Calculations on LiVF3 (space group R-3) (under biaxial strain of -0.5% in the (0001) plane) with GGA-PBEsol yield a strain perpendicular to the (0001) plane of 0.414 %.

Calculations on ScAlO3 (space group C2/m) (uniaxially strained by -1% along [010]) with MACE-MPA-0 (machine-learned potential) yield an elastic strain energy of 0.959 meV/atom and a uniaxial tensile stress (negative in compression) of -2.907 GPa.

Calculations on Sr2Bi2Se5 (space group P-3m1) with HSE yield a theoretical band gap of 1.20 eV.

With r²SCAN, we obtain for In2O3 (space group P3121) (remark: doubtful) a hole effective mass (harmonic mean over directions) of 1.983 m_e.

Calculations on Au2P3 (space group C2/m) (uniaxially strained by +1.5% along [001]) with r²SCAN yield a lattice parameter a of 5.865 angstrom, a length of lattice vector b of 14.36 angstrom, a lattice parameter c of 4.801 angstrom, a crystallographic density D_x of 8.397 g/cm³, a mean nearest-neighbour distance of 2.264 angstrom and a shortest center-to-vertex distance in the P coordination polyhedron of 2.206 angstrom. Measurements on Au2P3 (C2/m) find a = 5.863, b = 14.439, c = 4.674 Å (X-ray diffraction, on the paper's own axes).

With r²SCAN, we obtain for ZrSi4GeN8 (space group I-4) (under biaxial strain of -1.6% in the (001) plane) a volume of 10.7 Å³ per atom.

With r2SCAN+rVV10, we obtain for IrOTe (space group P3m1) a D(E) averaged from about 0.2 eV below to about 0.2 eV above E_F of 0.957 states/eV per atom and a mean Fermi speed of 2.508 10⁵ m/s.

Calculations on CdZnGe2O6 (space group R3) with revPBE yield a formation energy of -1.33 eV/atom.

Calculations on MgGeNP (space group P3m1) (uniaxially strained by -1% along [11-20]) with HSE06@PBE yield a theoretical band gap of 2.04 eV.

With PW91, we obtain for CuPt-ordered In2PAs (space group R3m) (-1.5% biaxial strain in the (0001) plane) a volume of 27.8 Å³ per atom.

With MACE-MPA-0 (machine-learned potential), we obtain for CaCu5-type YCo5 (under biaxial strain of -0.5% in the (10-10) plane) an elastic strain energy of 0.486 meV/atom and an average of the two in-plane principal stresses (tension taken as positive) of -1.127 GPa.

Calculations on TaNb6N7 (space group P-6m2) (under biaxial strain of -1.2% in the (0001) plane) with MACE-MPA-0 (machine-learned potential) yield an elastic strain energy of 7.760 meV/atom and an average of the two in-plane principal stresses (tension taken as positive) of -9.660 GPa.

With r²SCAN, we obtain for RbS4I (space group F-43m) a theoretical band gap of 0.00 eV.

Calculations on H3Cu2O3Cl (space group R-3m) with GGA-PBEsol yield a volume of 10.3 Å³ per atom. In the lab, it shows a volume of 10.50 Å³/atom (diffraction).

With GGA-PBE, we obtain for AuBiAsCl (space group R3m) a volume of 27.9 Å³ per atom.

Calculations on RuNiGe2 (space group P21) (under biaxial strain of -2.4% in the (010) plane) with GGA-PBE (remark: doubtful) yield a D(E) averaged from about 0.2 eV below to about 0.2 eV above E_F of 0.169 states/eV per atom.